DFT results

Se2Te (C2) by HSE06+D3 → calculated electronic band gap 1.6 eV
trigonal NbS3TeW (P3m1) by r2SCAN+D3(BJ) → calculated electronic band gap 0.0 eV
orthorhombic AuIr3 (Cmmm) by TM → calculated electronic band gap 0.0 eV
rhombohedral O2SrTl2 (R-3m) by HSE12 → calculated electronic band gap 2.7 eV
rhombohedral Al4As3Sb (R3m), on the lattice of Ga4As3Sb by mBJ → calculated electronic band gap 1.3 eV
cubic NiPt7 (Fm-3m), +2% biaxial strain in the (001) plane by hybrid DFT (HSE06) → calculated electronic band gap 0.0 eV
Ti2NiAu (P4mm) by revTPSS → calculated electronic band gap 0.0 eV
rhombohedral CaO6Sc2Ti (R-3), on the lattice of CaSc2HfO6 by hybrid DFT (HSE06) → calculated electronic band gap 5.1 eV
Ag2In2SeSTe2 (C2) by evGW@r2SCAN → calculated electronic band gap 1.0 eV
TiV2C (Cmcm) by hybrid DFT (HSE06) → calculated electronic band gap 0.0 eV
tetragonal cadmium gallium oxide (P-42m), +2.4% biaxial strain in the (001) plane, other dimensions held by r2SCAN0 → calculated electronic band gap 4.0 eV [experimental value: unstrained CdGa2O4 (Fd-3m): band gap 3.5 eV (powder, diffuse reflectance)]
rhombohedral Al2As4Ga3P (R3m) by PBEsol0 → calculated electronic band gap 2.6 eV
orthorhombic AlN6Sc5 (Cmmm) by hybrid DFT (HSE06) → calculated electronic band gap 1.2 eV
trigonal AlGa4Sb6Sc (P3m1) by hybrid DFT (HSE06) → calculated electronic band gap 0.9 eV
FrRb2TaO4 (I-42m), +2% biaxial strain in the (001) plane by hybrid DFT (HSE06) → calculated electronic band gap 4.8 eV
tetragonal Pt3RhZn4 (P4/mmm), +1.5% shear strain between [100] and [001] by DFT-PBEsol → calculated electronic band gap 0.0 eV
rhombohedral Hg2PbTe4Zn (R3m), on the lattice of CdHg2ZnTe4 by CAM-B3LYP+SOC → calculated electronic band gap 2.5 eV
rhombohedral C5GeSi4 (R3m) by DFT-PBEsol → calculated electronic band gap 1.1 eV
orthorhombic CaO6Sn2Sr (Imm2) by hybrid DFT (HSE06) → calculated electronic band gap 3.8 eV
half-Heusler PdSbY (F-43m), -1.2% biaxial strain in the (001) plane by DFT (LDA) → calculated electronic band gap 0.2 eV
cubic magnesium fluorozirconate (Fm-3m) by SCAN → calculated electronic band gap 7.8 eV
La2PtPdP2 (P-6m2) by WC → calculated electronic band gap 0.0 eV
tetragonal Al2CoTi (P4/mmm) by LAK → calculated electronic band gap 0.0 eV
tetragonal CdS2Zn (I-42d) by HSE12s → calculated electronic band gap 2.7 eV